Simulation summary

Compound, Symmetry, Case, Functional, Result, observed
CrMnO4, Cmmm, -, PBE, longest O–neighbour distance in the first coordination sphere 1.916 Å, -
periclase (MgO), -, +0.75% uniaxial strain parallel to [110], PBE, conduction-band effective mass 0.34 m₀, -
TaSn2S6, P-3m1, pressure: 3 GPa, rev-vdW-DF2, V/N 20.2 Å³/atom, -
TlBr, -, "atomically thin sheet, +1.6% in-plane biaxial strain", HSE06@PBE, ionisation energy 6.21 eV, -
SrPbZr2O6, Amm2, -, HSEsol, theoretical energy gap 4.44 eV, -
CrAlO2Cl2, Pmm2, -1.5% uniaxial strain parallel to [010], rev-vdW-DF2, net magnetization 0.50 μB/atom, -
orthorhombic CoSb2, -, -1% equibiaxial strain in (010), PBEsol, lattice parameter a 5.490 Å; b 6.356 Å; lattice parameter c 3.313 Å; crystal density 8.689 g/cc; average nearest-neighbor distance 2.509 Å; smallest first-neighbour distance of cobalt 2.509 Å, "unstrained CoSb2 (arsenopyrite, P21/c): density = 8.37 g/cm³ (298 K)"
rutile VO2, -, -, LDA, net magnetization 0.31 μB/atom, -
K2ClBr, P4/mmm, on the lattice of Tl2ClBr, MACE-MPA-0 (machine-learned potential), bulk modulus 12 GPa, -
RuP2, Pnnm, using the RuAs2 cell parameters, LDA, GH 108.8 GPa; VRH-averaged elastic modulus E 233.8 GPa; Voigt-Reuss-Hill Poisson ratio ν_VRH 0.075; polycrystalline longitudinal sound velocity 6.598 km s⁻¹; transverse sound velocity vt of the polycrystalline aggregate 4.472 km s⁻¹, -
CuYS2, Pnma, -, PBE+D3(BJ), V/N 19.6 Å³/atom, volume = 21.06 Å³/atom (diffraction)
SrAl2ZrO6, P4/mmm, -, r2SCAN+D3(BJ), V/N 9.9 Å³/atom, -